Calculations on Ca6La6O3(BO3)8 (P-62m) with HISS yield a computed band gap by HISS of 7.61 eV and a computed excess of the least direct gap over the band gap by HISS of 0.04 eV.
Calculations on RbScZnPo3 (Cmcm) with HISS yield a computed band gap by HISS of 1.61 eV and a computed excess of the least direct gap over the band gap by HISS of 0.00 eV.
Calculations on vacancy-ordered double perovskite Cs2PtCl6 with HISS yield a computed band gap by HISS of 4.05 eV and a computed excess of the least direct gap over the band gap by HISS of 0.00 eV. Experiment gives Cs2PtCl6 (Fm-3m) an optical gap of 2.16 eV (powder).
Calculations on TlInBr2 (Pmma) with HISS yield a computed band gap by HISS of 1.93 eV and a computed excess of the least direct gap over the band gap by HISS of 0.17 eV.
With HISS, we obtain for BC2N (P222_1) a computed band gap by HISS of 4.12 eV and a computed excess of the least direct gap over the band gap by HISS of 0.00 eV. Measurements on BC2N (phase not stated) find a band gap of 2.1 eV (indirect, high-resolution EELS).
With HISS, we obtain for chair graphane (CH) a computed band gap by HISS of 5.06 eV and a computed excess of the least direct gap over the band gap by HISS of 0.00 eV.
Calculations on K4LiTa3O10 (P63mc) with HISS yield a computed band gap by HISS of 4.63 eV and a computed excess of the least direct gap over the band gap by HISS of 0.00 eV.
With HISS, we obtain for Ba(N3)Br (P2_1/m) a computed band gap by HISS of 5.67 eV and a computed excess of the least direct gap over the band gap by HISS of 0.02 eV.